With r2SCAN+D3(BJ), we obtain for tungsten disulphide (WS2) [P-6m2] (at a pressure of 2 GPa) an atomic volume of 17.8 Å3/atom. When WS2 (R3m) at ambient pressure is measured, the volume is 17.74 Å³/atom (diffraction).
Calculations on Zr2FeAl3 [P63/mmc] with SOGGA11 (remark: not the ground state) yield an atomic volume of 17.0 Å3/atom.
With GGA-PBEsol, we obtain for ordered Mg0.25Cd0.5Hg0.25S [I-42m] (remark: without LO-TO splitting) a highest phonon wavenumber at q = 0 (without LO–TO splitting) of 344 cm-1.
With vdW-DF-C09, we obtain for ordered Sn0.5Ge0.5O2 [Cmmm] (+1.2% (100) biaxial strain) an electron band mass of 0.16 m_0.
Calculations on Co6 Hf1 Sn1 [P4/mmm] with mBEEF yield a D(E) averaged from about 0.2 eV below to about 0.2 eV above EF of 0.694 states/eV per atom, a spin polarization around the Fermi energy of -21.42 % and a largest single-site spin moment (m_max) of 1.618 μB.
Calculations on C4 Ge4 Si6 Sn1 Zr1 [Amm2] with r²SCAN yield a calculated energy gap of 0.00 eV.
Calculations on Al4 As2 Ga1 In1 P4 [Cm] ([001] axis strained by +4.5%, remaining dimensions unchanged) with r²SCAN yield a hole effective mass mh* harmonically averaged over directions of 0.263 m_0, a strain energy Es of 19.88 meV atom⁻¹ and a uniaxial normal stress (compression negative) of 6.266 GPa.
With HSE, we obtain for Sn2Si5C [I-4] (+3.6% biaxial strain in the (001) plane, other dimensions held) a calculated energy gap of 0.61 eV.
With GGA-PBEsol, we obtain for ordered Hf0.5Zr0.5Fe2 [P-3m1] an E_form of -0.33 eV per atom.
Calculations on Cd1 Li2 Si1 Te4 [I-42m] (under uniaxial strain of -2.25% in the [001] direction) with PBEsol+D3 yield an atomic volume of 28.9 Å3/atom.
With PET-OMAD-S (machine-learned potential), we obtain for Sc5SiSe4S [C2/m] (-3% biaxial strain in the (001) plane, other dimensions held) a strain energy Es of 23.02 meV atom⁻¹ and a direction-averaged in-plane stress σip (positive for tension) of -6.308 GPa.
With r2SCAN+rVV10, we obtain for Pb2 S1 Se2 Zn1 [Cmc21] a calculated energy gap of 1.48 eV.
With DFT-LDA, we obtain for Cu2 Ni3 [R-3m] a D(E) averaged from about 0.2 eV below to about 0.2 eV above EF of 1.169 states/eV per atom, a spin polarization around the Fermi energy of -64.05 % and a largest single-site spin moment (m_max) of 0.587 μB.
With GGA-PBEsol, we obtain for Mg2 Ni1 Se4 [Imma] (remark: doubtful: it relaxed to a cell whose proportions differ from the given one's by over 8%) an atomic volume of 21.6 Å3/atom.
With r²SCAN, we obtain for C1 Si1 W3 [Cmcm] a calculated energy gap of 0.00 eV.
Calculations on ordered Hg0.125Zn0.875S0.75Se0.25 [P3m1] with PBEsol+D3(BJ) yield a calculated energy gap of 1.18 eV.